First-principles data

Q: What does hybrid DFT (HSE06) give for TiVO₄ [C222₁]?
A: The computed bandgap is 2.21 eV.

Q: What does an optimally tuned hybrid with spin-orbit coupling give for GaAlSb2 [R3m]?
A: The computed bandgap is 0.86 eV.

Q: What does HSE06 with spin-orbit coupling give for ordered ZnSnSb₁.₅As₀.₅ [C2]?
A: The computed bandgap is 0.28 eV.

Q: What does hybrid DFT (HSE06) give for Ag₂HgSnSeS₃ [Cm]?
A: The computed bandgap is 0.78 eV.

Task: estimate the r2SCAN0 result for Sr₂₃Hf₄RuO₃₂ [Cmmm].
Answer: computed bandgap 4.57 eV

Task: estimate the DFT (r2SCAN) result for bcc Na.
Answer: computed bandgap 0.00 eV
Experiment gives it a band gap of 0 eV (bcc, a metal, no gap).

Task: estimate the DFT (r2SCAN) result for Ti₃GeO₈ [C222].
Answer: computed bandgap 2.78 eV

Task: estimate the r2SCANh result for chalcopyrite BeGeAs₂.
Answer: computed bandgap 1.38 eV

Q: What does an optimally tuned hybrid with spin-orbit coupling give for β-LiGaO₂?
A: The computed bandgap is 6.45 eV.
Experiment gives it a band gap of 5.6 eV (powder, optical band gap).

Q: What does hybrid DFT (HSE06) give for zinc-blende InP [F4̄3m]?
A: The computed bandgap is 1.36 eV.
Measurements on it find a band gap of 1.35 eV (sphalerite, at Γ).

Task: estimate the G0W0 with spin-orbit coupling result for PbTi₂O₅ [Pmmn].
Answer: computed bandgap 4.07 eV

Task: estimate the DFT (r2SCAN) result for MnRhAs [P-62m].
Answer: computed bandgap 0.00 eV

Task: estimate the DD-r2SCANH with spin-orbit coupling result for Sr3W2O9 [C2/c].
Answer: computed bandgap 5.31 eV

Q: What does DFT (r2SCAN) give for Sm₂RuIr₃ [P6₃/mmc] (remark: 4f levels left out)?
A: The computed bandgap is 0.00 eV.

Task: estimate the hybrid DFT (HSE06) result for Cd8Zn3TcTe12 [P1].
Answer: computed bandgap 1.56 eV

Q: What does G0W0 with spin-orbit coupling give for KGaTe2 [I-42d]?
A: The computed bandgap is 2.42 eV.

Task: estimate the r2SCAN+U result for Ni16TiSi15O48 [P1].
Answer: computed bandgap 3.58 eV

Task: estimate the G0W0 with spin-orbit coupling result for Sn₅Se₂I₆ [C2/m].
Answer: computed bandgap 1.98 eV

Q: What does r2SCAN+rVV10 give for AgCrP₂Se₆ [C2]?
A: The computed bandgap is 0.82 eV.

Task: estimate the hybrid DFT (HSE06) result for Sr₈P₅F [I4̄].
Answer: computed bandgap 1.70 eV

Q: What does hybrid DFT (HSE06) give for Ba₄Fe₄O₁₁ [P1]?
A: The computed bandgap is 1.84 eV.

Q: What does DFT (r2SCAN) give for La₄OsSi₅O₁₈ [P1]?
A: The computed bandgap is 1.37 eV.

Task: estimate the hybrid DFT (HSE06) result for Rb₃Hg₂Cl₂F₅ [I4/mmm].
Answer: computed bandgap 3.00 eV

Task: estimate the DFT (r2SCAN) result for orthorhombic NaTaO₃ [Pnma] (spin-restricted).
Answer: computed bandgap 3.23 eV
Measurements on NaTaO3 (perovskite, Pnma) find a band gap of 3.96 eV.